Simulation summary

We ran MACE-MPA-0+D3(BJ) (machine-learned potential) on Bi3SbTe6 (Pm, #6) and found that its formation energy is -0.23 eV per atom.
When Pt2Co3 (R-3m, #166) is calculated with optB88-vdW (remark: doubtful: it includes the strain energy of another functional's geometry), the formation energy is 0.03 eV per atom.
When In6PBi4Sb (P3m1, #156) is calculated with PET-MAD-S 1.6 (machine-learned potential), the formation energy is -0.10 eV per atom.
When BaAuZn2Si (I4mm, #107) is calculated with MS2, the formation energy is -0.34 eV per atom.
We ran optB86b-vdW on HgB2C8N8 (P-3m1, #164) and found that its formation energy is 0.33 eV per atom.
We ran r2SCAN on Sb2GeS (I-42d, #122) and found that its formation energy is 0.33 eV per atom.
When La3Y3Zn3Al2Ga (Imm2, #44) is calculated with HSE06, the formation energy is -0.46 eV per atom.
We ran OFR2 on Ru2NiGa (P4/mmm, #123) and found that its formation energy is -0.05 eV per atom.
We ran r2SCAN on MoTa2VC2 (Pm) and found that its formation energy is -0.54 eV per atom.
We ran HSE06 on ordered Hg0.5Zn0.5Te (P-4m2, #115) and found that its formation energy is -0.44 eV per atom.
In experiments on Ca2Nb2O7 (P21), the formation enthalpy is -3346 kJ/mol (298.15 K). We ran BEEF-vdW on calcium pyroniobate (Cmc2_1, #36) (remark: doubtful: it includes the strain energy of another functional's geometry) and found that its formation energy is -3.00 eV per atom.
We ran r²SCAN+D3(BJ) on InAl7N5As3 (Pm) and found that its formation energy is -0.71 eV per atom.
When LuTiGa (P4/nmm, #129) is calculated with HSE06, the formation energy is -0.46 eV per atom.
Measurements on AlN (P63mc) find a formation enthalpy of -76.47 kcal/mol, or -1.658 eV/atom (single crystal, 298.15 K, direct nitridation calorimetry). When aluminum nitride (P4_2/mnm, #136) is calculated with r2SCAN, the formation energy is -1.66 eV per atom.
We ran optB88-vdW on MgTiRhGa (F-43m, #216) and found that its formation energy is -0.50 eV per atom.
When LuScSi (I4/mmm, #139) is calculated with PBEsol, the formation energy is -0.65 eV per atom.